DFT results

## Rb2FeF5 in P4/mmm, #123
LDA+U results
highest spin magnetic moment among all atomic sites: 4.285 Bohr magnetons
experiment: Rb2FeF5 (Pnma): ordered moment = 3.5 μB (for Fe, extrapolated to 0 K)

## CaLaSe2 in P4/mmm, #123, biaxially strained by -1.5% in the (001) plane
GGA-PBEsol results
DOS within ~0.2 eV of E_F: 0.328 states/eV per atom
mean Fermi velocity ⟨v_F⟩: 7.284 10⁵ m/s
strain energy: 7.306 meV atom⁻¹
half-trace of the in-plane stress tensor (compression negative): -2.905 GPa

## cupric molybdate (CuMoO4) in Cmcm, #63, under uniaxial strain of +2.4% in the [100] direction
HSE06 results
net magnetization: 0.17 μB per atom

## Mn8Cr in I4/mmm
GGA-PBEsol results
volume: 10.6 Å³ per atom

## SnGe2Te3 in P2_1/m, #11
r²SCAN+rVV10 results
average Te-site bond length (first coordination sphere): 2.902 Å

## MoPt3Cu2 in P4/mmm, #123
r²SCAN-L results
DOS within ~0.2 eV of E_F: 0.616 states/eV per atom

## HfPd4Sn3 in R-3m, #166
PET-OMAD-S (machine-learned potential) results
elastic stiffness coefficient c44: 13.43 GPa
Poisson's ratio from the Hill-averaged bulk and shear moduli: 0.407
longitudinal acoustic velocity (polycrystalline average): 3.414 km s⁻¹
v_t (polycrystal): 1.353 km s⁻¹
Debye temperature (elastic): 174.3 K

## Sc3TeS2 in P-3m1, at 3 GPa
r²SCAN+D3(BJ) results
volumetric change: -4.640 %

## Mn2PbAl in P4/mmm, #123
GGA-PBEsol results
calculated band gap E_g: 0.00 eV

## MgSc2SnO6 in P-3m1
rev-vdW-DF2 results
volume: 12.5 Å³ per atom

## Sr3PbCu2O6 in P1, #1, chemically ordered, C2
SCAN+rVV10 results
remark: doubtful
highest spin magnetic moment among all atomic sites: 0.000 Bohr magnetons

## Sr2AlNbO6 in Fm-3m, +0.75% biaxial strain in the (111) plane
r²SCAN+rVV10 results
calculated band gap E_g: 3.43 eV

## MgTl2CdF6 in P4/mmm, #123, external pressure of 3 GPa
HSE06 results
calculated lowest direct band-gap energy E_dir: 5.112 eV
hole effective mass m_h* harmonically averaged over directions: 1.665 m_0

## V2Ta2Mo3 in C2/m, #12, lattice parameters set to V2W2Mo3 values
LDA (VWN) results
DOS within ~0.2 eV of E_F: 0.778 states/eV per atom

## In2CN2O2 in P6_3/mmc, #194
GGA-PBEsol results
incompressibility: 141 GPa

## AuCu in Pm-3m, #221
sX-LDA results
DOS within ~0.2 eV of E_F: 0.219 states/eV per atom
mean Fermi velocity ⟨v_F⟩: 15.56 10⁵ m/s

## C26H16O2 in P2_1/c, #14, external pressure of 1 GPa
r²SCAN+D3(BJ) results
volume: 8.9 Å³ per atom
experiment: C26H16O2 (P21/c) at ambient pressure: volume = 10.26 Å³/atom (296 K, diffraction)

## Fe2Pt3Pd2 in C2/m
MACE-MPA-0 (machine-learned potential) results
min. optical phonon freq. at Γ (imag. as negative): 70.53 cm^-1

## SnHg2Be3Se6 in C2, #5
r²SCAN results
E_form: -0.39 eV atom⁻¹

## Be8HfNb3 in Fmmm
GGA-PBEsol results
E_form: -0.17 eV atom⁻¹

## MnFe3Ni8 in Fmmm
GGA-PBEsol results
DOS within ~0.4 eV of E_F: 1.034 states/eV per atom
spin polarization near E_F: -27.00 %
Hill shear modulus: 99.01 GPa
E_VRH: 255.4 GPa
highest spin magnetic moment among all atomic sites: 2.860 Bohr magnetons
Poisson's ratio from the Hill-averaged bulk and shear moduli: 0.290

## Heusler FeCo2Ge in Fm-3m, +2% biaxial strain in the (001) plane
mBEEF results
DOS within ~0.2 eV of E_F: 0.167 states/eV per atom
mean Fermi velocity ⟨v_F⟩: 9.140 10⁵ m/s
spin polarization near E_F: 83.88 %
highest spin magnetic moment among all atomic sites: 3.087 Bohr magnetons
strain energy: 7.042 meV atom⁻¹
half-trace of the in-plane stress tensor (compression negative): 5.207 GPa

## C3H9In in P4_2/n, #86
PET-OMat-S+D3(BJ) (machine-learned potential) results
remark: without LO-TO splitting
highest optical phonon frequency at Γ: 3092 cm^-1

## iron monosilicide (FeSi) in Pm-3m, #221, under uniaxial strain of -1% in the [001] direction
HSE06 results
volume: 9.9 Å³ per atom

## AlNbCN in P-6m2, #187
GGA-PBEsol results
E_form: -0.68 eV atom⁻¹

## Hg2ZnSTe2 in I-4m2, #119
PET-MAD-S 1.6 (machine-learned potential) results
incompressibility: 47 GPa

## CaCdPH in P63mc, -2% biaxial strain in the (0001) plane
HSE06 results
calculated lowest direct band-gap energy E_dir: 2.709 eV
hole effective mass m_h* harmonically averaged over directions: 0.508 m_0
strain energy: 5.996 meV atom⁻¹
half-trace of the in-plane stress tensor (compression negative): -2.477 GPa

## Ca2AlNbO6 in Fm-3m, #225
GGA-PBEsol results
volume: 11.2 Å³ per atom

## SnGe4Se5 in Immm, #71
SOGGA results
volume: 22.1 Å³ per atom

## Ni3Ag3Sn2 in P4mm, #99
LAK results
DOS within ~0.2 eV of E_F: 0.534 states/eV per atom

## PdGe2 in Cmce, #64
PET-OMat-S (machine-learned potential) results
incompressibility: 105 GPa

## Ta2Sn2S7Se in P3m1, #156
optB88-vdW results
DOS within ~0.4 eV of E_F: 0.323 states/eV per atom